First-principles data

1. YInSSe (R3m, rhombohedral): DFT-PBEsol average electron effective mass 0.54 m0
2. Ta2MoC2Si (I4mm): optB86b-vdW (remark: doubtful: it includes the strain energy of another functional's geometry) enthalpy of formation -0.2 eV atom⁻¹
3. O (Cmcm, orthorhombic), under 6 GPa pressure: r²SCAN+D3(BJ) (remark: without LO-TO splitting) maximum zone-center phonon frequency (no LO-TO splitting) 1627 cm-1
4. La2ZrN3 (P-3m1): DFT-PBEsol density of states within about 0.2 eV of the Fermi energy 0.240 states/eV per atom, arithmetic mean of the Voigt and Reuss shear moduli 95.65 GPa, aggregate Young's modulus Y (VRH) 241.6 GPa, elastic modulus C$_{11}$ 268.6 GPa, elastic modulus C$_{12}$ 92.35 GPa, elastic modulus C$_{13}$ 122.5 GPa
5. BeMgCd$_2$Te$_2$Se$_2$ (Cmm2, orthorhombic): r²SCAN-L formation energy referenced to the P-42m phases of BeMgCd$_2$Te$_4$ and BeMgCd$_2$Se$_4$ 18.58 meV/atom
6. IrSn$_2$ (P4$_2$/mnm, tetragonal): DFT (r2SCAN) mean atomic volume 25 A^3/atom; vs lab value: IrSn2 (Fm-3m): volume = 21.22 Å³/atom (diffraction)
7. SnO$_2$ (P2$_1$/c, monoclinic): optB88-vdW (remark: doubtful: it relaxed to a cell whose proportions differ from the given one's by over 8%) mean atomic volume 12 A^3/atom; vs lab value: SnO2 (P42/mnm): volume = 11.92 Å³/atom (diffraction)
8. TaNb$_2$Si$_2$C$_5$ (P3m1, trigonal): LDA (VWN) calculated bandgap 0.0 eV